Task: estimate the r2SCAN+rVV10 result for indium orthovanadate in Cmcm, orthorhombic.
Answer: G 45 GPa and elastic modulus 116 GPa

Task: estimate the HSE06 hybrid DFT result for the sodium manganese titanium sulfide Na2MnTiS4 in P2/m, monoclinic.
Answer: ΔEf -1.3 eV atom⁻¹

Task: estimate the r2SCAN meta-GGA result for a (11-21)-oriented surface of strontium platinum boride SrPt2B in P6_222, hexagonal.
Answer: specific surface energy 1.1 J/m^2

Q: What does r2SCAN meta-GGA give for a (011)-oriented surface of Li-Sr-Pd compound Li3SrPd in P2_1/m, monoclinic?
A: The work function is 2.5 eV.

Q: What does r2SCAN+U give for the gallium vanadium oxide GaV2O4 in I4_1/amd, tetragonal?
A: The net magnetic moment μ is 0.0 Bohr magnetons per atom.

Q: What does r2SCAN meta-GGA give for the titanium antimonide Ti5Sb in Cmmm, orthorhombic?
A: The ΔEf is -0.3 eV atom⁻¹.

Q: What does HSE06 hybrid DFT give for the potassium tin sulfide KSnS3 in P-1, triclinic?
A: The theoretical smallest valence-to-conduction band separation at the same k-point is 2.47 eV.

Q: What does r2SCAN+rVV10 give for Cs2N3Cl (113) in P4/mbm, tetragonal?
A: The specific surface energy is 0.3 J/m^2.

Q: What does r2SCAN meta-GGA give for the (21-31) surface of FeCo3Ni3 in P63/m?
A: The specific surface energy is 2.5 J/m^2.

Q: What does the RPA on formation and cohesion (on r2SCAN's orbitals) give for aluminium tetraoxycarbide in Cmc2_1, orthorhombic?
A: The atomisation energy per atom within the random phase approximation (RPA) is 5.91 eV atom⁻¹ and the ΔEf^RPA is -2.59 eV atom⁻¹.
Experiment gives it a formation enthalpy of -2303 kJ/mol, or -2.652 eV/atom (powder, 298.15 K, vapour pressure measurements).

Q: What does r2SCAN meta-GGA give for the Fe-Ni-Al compound Fe2Ni5Al in I4/mmm, tetragonal?
A: The G is 90 GPa and the elastic modulus is 233 GPa.

Q: What does r2SCAN meta-GGA give for the Rh-Zn compound RhZn3 in I4/mmm, tetragonal?
A: The mass of zinc liberated in step 1 relative to initial sample mass is 10.9 %.

Q: What does r2SCAN meta-GGA give for the Co-Ru compound CoRu3 in P6_3/mmc, hexagonal?
A: The atomic volume is 13 A^3/atom.

Q: What does r2SCAN meta-GGA give for a (11-1)-oriented surface of bismuth indium sulfide BiInS2 in P2_1/m, monoclinic?
A: The specific surface energy is 0.2 J/m^2.

Task: estimate the r2SCAN meta-GGA result for ordered Ba0.5Sr0.5O in R-3m, rhombohedral.
Answer: mass density 5.51 g/cm^3 and energy relative to competing phases 29 meV per atom

Task: estimate the diffusion Monte Carlo on cohesion (with LDA's fixed nodes) result for neighborite (sodium magnesium trifluoride).
Answer: DMC atomization energy per atom 4.58 eV atom⁻¹